Calculations on InCrO2 in R-3m with PBEsol yield a computed E_gap of 0.00 eV.
With HSE06, we obtain for a germanium atom occupying a tantalum lattice site (Ge_Ta) (site 1 of 2) in beta-BiTaO4 (1 out of 4) a lattice parameter a of 5.455 angstrom, a b lattice parameter of 7.606 angstrom, a c of 7.694 angstrom, an average distance from the dopant site to its 6 nearest neighbors of 1.911 angstrom and a per-atom volume change ΔV/V0 of -4.869 %.
Calculations on an yttrium atom occupying a titanium lattice site (Y_Ti) in geikielite (MgTiO3) in R-3 (1 out of 8) with r²SCAN+rVV10 yield a total spin magnetic moment of the cell of 1 μB and a largest local spin magnetic moment μ_spin of 0.120 μB.
Calculations on Sc3Zn2In in P4/mmm with PBEsol yield a DOS near EF (about ±0.2 eV) of 0.799 states/eV per atom, a Hill-averaged shear modulus GH of 45.39 GPa, a Hill-averaged Young's modulus of 114.7 GPa, a C11 of 116.6 GPa, a C12 of 57.74 GPa and a C13 of 68.27 GPa.
Calculations on the (1 0 0) Ti4Fe surface in I4/m (10.6 Å thick) with r²SCAN+rVV10 yield a vacuum work function of 3.86 eV.
Calculations on the (1 0 0) Sc3Pt2Al surface in Immm (7.1 Å thick) with HISS+SOC yield a DOS near EF (about ±0.2 eV) of 0.472 states/eV per atom.
With mBEEF, we obtain for the (0 1 0) InGa2BAs4 surface in Cm (5.9 Å thick) a computed lowest direct band-gap energy E_dir of 0.530 eV.
With HSE06, we obtain for Fe7B3 in P6_3mc a DOS near EF (about ±0.4 eV) of 0.249 states/eV per atom, a spin polarization near EF of -33.97 % and a largest local spin magnetic moment μ_spin of 2.741 μB.
Calculations on Sr4Au4BiSb in P4/m with LDA yield a mean atomic volume of 26.6 Å³ per atom.
Calculations on Au7ZnIn2Sb2 in Fmmm with r2SCAN yield a lattice parameter a of 5.654 angstrom, a b lattice parameter of 5.655 angstrom and a c of 32.95 angstrom.
With PBEsol, we obtain for a neutral missing nitrogen atom (v_N) (3-fold site) in AlB4N5 in I-4 (periodic cell with 30 atoms) a computed largest energy gap near the Fermi level of 2.216 eV and a computed HOMO-LUMO energy gap ΔEHL of 0.489 eV.
Calculations on VCo3 in R-3m with r2SCAN yield a mean atomic volume of 10.5 Å³ per atom. Measurements on VCo3 (P6/mmm) find a volume of 11.21 Å³/atom (diffraction).
With r2SCAN, we obtain for Zn12SiGe5O24 in P1 a static εr of 7.7.
With LDA, we obtain for the (1 1 0) FeCo3Ge surface in Cmcm (7.6 Å thick) (remark: doubtful: it includes the strain energy of another functional's geometry) an E_surf of 2.71 J/m².
Calculations on Au5Ag6In3 in P3m1 with PET-OMat-S (machine-learned potential) yield a formation energy from the elements of 0.00 eV atom⁻¹.
With HSEsol, we obtain for a sheet of Pt2S3Se an ionization potential (IP) of 6.70 eV.
Calculations on Ti7Al6 in R-3m with PBEsol yield a DOS near EF (about ±0.4 eV) of 0.850 states/eV per atom.
Calculations on Cu9Al2Ge in P4/mmm with vdW-DF2 yield a DOS near EF (about ±0.4 eV) of 0.339 states/eV per atom.
Calculations on a (0001) slab of TaRh3 (film thickness ~11 Å) with r2SCAN yield a computed E_gap of 0.00 eV.
Calculations on Ba2Au3Ge in Pmm2 with r²SCAN+SOC (remark: doubtful: it includes the strain energy of another functional's geometry) yield a formation energy from the elements of -0.74 eV atom⁻¹.
With r2SCAN, we obtain for the (100) surface of HgZn4Te5 in Imm2 (6.5 Å film) an E_surf of 0.30 J/m².
Calculations on the (1 0 1) ScW surface in P4/nmm (11.8 Å thick) with r2SCAN yield a DOS near EF (about ±0.2 eV) of 1.123 states/eV per atom.
Calculations on a neutral missing bismuth atom (v_Bi) in BaAu3Bi3 in P6_3/m (periodic cell with 28 atoms) with LDA yield a DOS near EF (about ±0.4 eV) of 0.393 states/eV per atom.
With PBEsol, we obtain for Sr2Pd4P3Sb in P-4m2 a DOS near EF (about ±0.4 eV) of 0.479 states/eV per atom.
Calculations on Mn substituting for Te (4-fold site) in Te4O9 in R-3 (1 in 8) with HSE06 yield a computed largest energy gap near the Fermi level of 2.922 eV, a computed HOMO-LUMO energy gap ΔEHL of 2.922 eV, a total spin magnetic moment of the cell of 3 μB and a largest local spin magnetic moment μ_spin of 2.937 μB.
With HSE03, we obtain for a hafnium atom occupying a scandium lattice site (Hf_Sc) (next to 4 Ag, 3 Ga and 1 Zn) in Sc4Ag2ZnGa in R-3m (1 out of 16) a DOS near EF (about ±0.4 eV) of 0.611 states/eV per atom.
With HISS, we obtain for the (001) surface of HfCoGe in Pnma (14.2 Å film) a vacuum work function of 3.63 eV.
With r²SCAN+rVV10, we obtain for neutral carbon in an interstitial position (C_i) in Ir4Co in C2/m (periodic cell with 30 atoms) a DOS near EF (about ±0.4 eV) of 0.864 states/eV per atom, a spin polarization near EF of -11.06 %, a total spin magnetic moment of the cell of 13.82 μB and a largest local spin magnetic moment μ_spin of 1.975 μB.
Calculations on SnSe in I4/mmm with PBEsol yield a computed E_gap of 0.00 eV. Experimentally, SnSe (Pnma) has a band gap of 0.9 eV (approximate).
With HSE06, we obtain for Br substituting for Cl in RbRuCl6 in R-3m (1 in 24) a computed largest energy gap near the Fermi level of 1.657 eV, a computed HOMO-LUMO energy gap ΔEHL of 1.657 eV, a total spin magnetic moment of the cell of 0.000 μB and a largest local spin magnetic moment μ_spin of 2.041 μB.
With HSE06, we obtain for the (10-10) RhCu5 surface in R32 (3.8 Å thick) (remark: doubtful: it includes the strain energy of another functional's geometry) an E_surf of 1.67 J/m².
Calculations on a chlorine atom occupying a selenium lattice site (Cl_Se) in Y2CdSe4 in I4_1/amd (1 out of 16) with N12 (remark: doubtful: it includes the strain energy of another functional's geometry) yield a substitutional energy of -0.31 eV.